Simulation summary

When ScYCa4Te6 (C2/m, no. 12) is calculated with DFT-PBEsol, the lowest zone-center optical phonon frequency (negative if imaginary) is 63.67 cm-1.

We ran r2SCANh on Sn2AgCsO3 (C2, no. 5) and found that its calculated E_g^dir is 1.985 eV.

We ran PBEsol+DMFT on Ni2CoIrSi2 (P4mm, no. 99) and found that its highest long-lived on-site d-electron moment in the paramagnetic (PM) phase is 0.618 Bohr magnetons, its maximum equal-time d-shell moment is 1.455 Bohr magnetons and its effective mass enhancement is 1.653.

We ran DFT-HSE06 on Ti2RhPtSi2 (P-6m2) and found that its calculated VBM–CBM gap is 0.00 eV.

We ran DFT-PBEsol on Te2SeSO8 (Cm, no. 8) (+1% biaxial strain in the (010) plane) and found that its V/N is 15.5 Å³/atom.

We ran PET-OMat-S (machine-learned potential) on Hg6S5Se (P31m, no. 157) and found that its V/N is 27.6 Å³/atom.

When PbRhMnTi (F-43m, no. 216) is calculated with DFT-r2SCAN (remark: without LO-TO splitting), the ω_max(Γ) is 226 cm-1.

We ran BLYP on rock-salt hafnium(III) nitride (Fm-3m, no. 225) and found that its DOS within ~0.4 eV of E_F is 0.300 states/eV per atom.

When Ga2Al2AsBi3 (P3m1, no. 156) is calculated with PET-OMat-S (machine-learned potential), the lowest zone-center optical phonon frequency (negative if imaginary) is 27.46 cm-1.

We ran DFT-r2SCAN on chalcopyrite zinc silicon nitride (+1.2% biaxial strain in the (001) plane) and found that its ε_zz (z normal to the (001) plane) is -1.336 %.

We ran DFT-HSE06 on Al4CoRu2 (R-3m, no. 166) (+2% uniaxial strain along [11-20]) and found that its V/N is 14.1 Å³/atom.

We ran SevenNet-l3i5 (machine-learned potential) on zinc-blende indium mononitride and found that its V/N is 16.2 Å³/atom. Experiment gives InN (P63mc) a volume of 15.39 Å³/atom (diffraction).

We ran DFT-PBEsol on KAlSbH (R3m) (remark: without LO-TO splitting) and found that its ω_max(Γ) is 1550 cm-1.

We ran DFT-PBEsol on Bi3Ga2In (I-4m2, no. 119) (on the lattice of InGa2Sb3) and found that its DOS within ~0.2 eV of E_F is 0.084 states/eV per atom.

When SnC2N4 (Pn-3m) is calculated with DFT-HSE06, the V/N is 27.5 Å³/atom.

We ran r2SCAN+D3(BJ)-ATM on Ti2LuYN2O4 (C2, no. 5) and found that its E_f is -2.99 eV/atom.

When SnPdZr (P6_3/mmc, no. 194) is calculated with PET-OMAD-S (machine-learned potential), the V/N is 18.6 Å³/atom. In the lab, SnPdZr (F-43m) shows a volume of 21.05 Å³/atom (diffraction).

When Mo3TiS6Te2 (P3m1, no. 156) (+1.5% biaxial strain in the (0001) plane) is calculated with rVV10, the V/N is 21.2 Å³/atom.

We ran PET-OMat-S+D3(BJ) (machine-learned potential) on ordered Cs0.2Rb0.2Li0.6Br (Cm, no. 8) and found that its lowest zone-center optical phonon frequency (negative if imaginary) is 35.71 cm-1.

When Cu3InPd2 (P4/mmm, no. 123) is calculated with BEEF-vdW, the E_f is -0.11 eV/atom.

We ran DFT-PBEsol on silver thioaluminate (P3m1, no. 156) (+0.5% biaxial strain in the (10-10) plane) and found that its lowest zone-center optical phonon frequency (negative if imaginary) is 43.90 cm-1.

When ordered In0.75Ga0.25P (P-4m2, no. 115) is calculated with PET-OMAD-S (machine-learned potential) (remark: without LO-TO splitting), the ω_max(Γ) is 337 cm-1.

When ZnRh2Nb (P4/mmm, no. 123) is calculated with vdW-DF2, the c13 is 131.9 GPa, the c33 is 167.7 GPa, the c44 is 66.71 GPa, the Poisson's ratio ν_H in the Hill approximation is 0.367, the v_L (polycrystal) is 4.644 km/s and the shear sound speed (polycrystalline) is 2.127 km/s.

When CsAcTeSe (R3m) is calculated with DFT-PBEsol, the static dielectric constant κ is 12.1.

We ran PBEsol+DMFT on WFeIrRh (I-4m2) and found that its highest long-lived on-site d-electron moment in the paramagnetic (PM) phase is 1.951 Bohr magnetons and its maximum equal-time d-shell moment is 2.437 Bohr magnetons.

When moly disulfide (R-3m, no. 166) is calculated with vdW-DF, the DOS within ~0.2 eV of E_F is 0.511 states/eV per atom and the average Fermi velocity is 3.298 10⁵ m/s.

We ran DFT-HSE06 on rhombohedral bismuth iron oxide (R3c, no. 161) (-3% biaxial strain in the (0001) plane, other dimensions held) and found that its lowest zone-center optical phonon frequency (negative if imaginary) is 91.31 cm-1.

When AgNCO (Cmcm, no. 63) is calculated with HSE06+D3, the calculated VBM–CBM gap is 3.59 eV. In experiments on it, the optical gap is 4.0 eV (optical).

When WSi2C3 (Imm2, no. 44) is calculated with vdW-DF2, the lowest zone-center optical phonon frequency (negative if imaginary) is 174.8 cm-1.

When FeEuGe3 (I4mm, no. 107) is calculated with SevenNet-l3i5 (machine-learned potential) (remark: without LO-TO splitting), the ω_max(Γ) is 274 cm-1.

When VSi2I6 (C2/m) is calculated with DFT-HSE06, the largest local magnetic moment (spin contribution) is 2.805 Bohr magnetons.

When chalcopyrite copper aluminium ditelluride (-1.6% biaxial strain in the (001) plane) is calculated with DFT-HSE06, the ε_zz (z normal to the (001) plane) is 1.783 %.